Calculated properties

At the r²SCAN+rVV10 level, ZrSn$_{2}$Te$_{6}$ (P$\bar{3}$1m, trigonal) (remark: doubtful: it relaxed to a cell whose proportions differ from the given one's by over 8%) shows an elastic tensor component C$_{33}$ of 30.55 GPa, an elastic tensor component C$_{44}$ of 3.34 GPa and a Voigt-Reuss-Hill Poisson ratio ν$_{VRH}$ of 0.384.

According to DFT (PBEsol), LaAgSi (I4$_{1}$md, tetragonal) has a calculated band-gap energy of 0.00 eV.

According to r²SCAN-L, SrCaPb$_{2}$TeSe$_{2}$S (Pm, monoclinic) has an average volume per atom of 29.8 Å³/atom.

According to PET-MAD-S 1.6+D3(BJ) (machine-learned potential), SbNbO$_{4}$ (Cmc2$_{1}$, orthorhombic) (-1.6% biaxial strain in the (001) plane) has an average volume per atom of 13.5 Å³/atom. When unstrained SbNbO4 (Pna21) is measured, the volume is 13.47 Å³/atom (diffraction).

According to rev-vdW-DF2, TiRuIrAl (F$\bar{4}$3m, cubic) has an E$_{form}$ of -0.96 eV/atom.

At the DFT (PBEsol) level, YAgOS (R$\bar{3}$m, rhombohedral) (remark: doubtful) shows a static relative permittivity of 14.8.

According to Stillinger-Weber (force field), Zn$_{8}$S$_{6}$SeTe (R3m, rhombohedral) has a lowest optical phonon frequency at Γ (imaginary shown as negative) of 29.74 cm⁻¹.

According to HSE06 hybrid DFT, ordered Mg$_{0.4}$Cd$_{0.6}$S (R$\bar{3}$m, rhombohedral) has a calculated E$_{g}$ (direct) of 2.114 eV.

At the r2SCAN meta-GGA level, La6FeRuBi2 (R3m) shows an E$_{form}$ of -0.54 eV/atom.

At the HSE06 hybrid DFT level, Ge$_{4}$Si$_{3}$C (Pm, monoclinic) (-1.2% biaxial strain in the (100) plane) shows a calculated band-gap energy of 0.00 eV.

According to HSE12, AlB$_{2}$N$_{3}$ (I$\bar{4}$m2, tetragonal) (+0.75% biaxial strain in the (110) plane) has a calculated band-gap energy of 4.84 eV.

At the HSE06 hybrid DFT level, Cd$_{2}$Zn$_{3}$S$_{2}$Se$_{3}$ (R3m, rhombohedral) (+1% biaxial strain in the (11-20) plane) (remark: without LO-TO splitting) shows a highest-frequency Γ mode without LO–TO splitting of 317 cm⁻¹.